At the r²SCAN+rVV10 level, ScZrRh2SbTe in P-4m2 shows a bulk modulus B<sub>0</sub> of 136 GPa.

At the r2SCAN level, Ba<sub>3</sub>SnS<sub>5</sub> in Pnma shows a bulk modulus B<sub>0</sub> of 38 GPa.

At the r²SCAN+U level, Cr<sub>2</sub>WO<sub>6</sub> in Pbcn shows a bulk modulus B<sub>0</sub> of 224 GPa.

According to r2SCAN, CaTi<sub>4</sub>SiN<sub>3</sub> in Cmcm has a bulk modulus B<sub>0</sub> of 124 GPa.

According to r²SCAN+U, CsCu<sub>3</sub>Co<sub>4</sub>Ge<sub>2</sub>O<sub>12</sub> in Amm2 has a bulk modulus B<sub>0</sub> of 95 GPa.

At the PBEsol level, YScSiS in Cmcm shows a bulk modulus B<sub>0</sub> of 105 GPa.

According to r2SCAN, ZnSc<sub>3</sub>GaAl<sub>2</sub>O<sub>10</sub> in P2<sub>1</sub>/c has a bulk modulus B<sub>0</sub> of 185 GPa.

According to r2SCAN, RbNbO<sub>2</sub> in P6<sub>3</sub>/mmc has a bulk modulus B<sub>0</sub> of 148 GPa.

At the r2SCAN level, LuAsO4 in I41/a shows a bulk modulus B<sub>0</sub> of 170 GPa.

At the r²SCAN+rVV10 level, Bi<sub>2</sub>ScO<sub>4</sub>I in P4/mmm shows a bulk modulus B<sub>0</sub> of 83 GPa.

At the r²SCAN+rVV10 level, NaNbSb in P4/nmm shows a bulk modulus B<sub>0</sub> of 53 GPa.

At the r²SCAN+rVV10 level, RbSr<sub>2</sub>NCl<sub>2</sub> in P-3m1 shows a bulk modulus B<sub>0</sub> of 42 GPa.

At the r²SCAN+U level, O3-nickel dioxide shows a bulk modulus B<sub>0</sub> of 65 GPa.

At the r2SCAN level, magnesium sesquicarbide (Mg<sub>2</sub>C<sub>3</sub>) in C2/m shows a bulk modulus B<sub>0</sub> of 117 GPa. Experiment gives it a bulk modulus of 103 GPa (powder, X-ray diffraction in a diamond anvil cell).

According to r²SCAN+rVV10, CsScHf3N5 in P2/m has a bulk modulus B<sub>0</sub> of 169 GPa.

According to r²SCAN+rVV10, ordered Ba<sub>1.5</sub>Sr<sub>0.5</sub>C<sub>3</sub> in Pm has a bulk modulus B<sub>0</sub> of 54 GPa.

According to r2SCAN, Al<sub>32</sub>SbN<sub>31</sub> in P-43m has a bulk modulus B<sub>0</sub> of 198 GPa.

At the r2SCAN level, MgAuGa in Pnma shows a bulk modulus B<sub>0</sub> of 88 GPa.

According to LDA, ZrIrZn in Cmcm has a bulk modulus B<sub>0</sub> of 184 GPa.

According to r2SCAN, Ge2Li2Pr in I4/mmm, tetragonal has a bulk modulus B<sub>0</sub> of 52 GPa.

According to r2SCAN, Zr2Au2N in R-3m has a bulk modulus B<sub>0</sub> of 155 GPa.

At the r2SCAN level, Na<sub>7</sub>SrAl<sub>8</sub>O<sub>15</sub>N in P1 shows a bulk modulus B<sub>0</sub> of 86 GPa.

At the r²SCAN+U level, BeCo<sub>2</sub>Al<sub>6</sub>O<sub>12</sub> in R-3m shows a bulk modulus B<sub>0</sub> of 217 GPa.

At the r2SCAN level, Cu<sub>3</sub>O<sub>4</sub> in C2/m shows a bulk modulus B<sub>0</sub> of 120 GPa.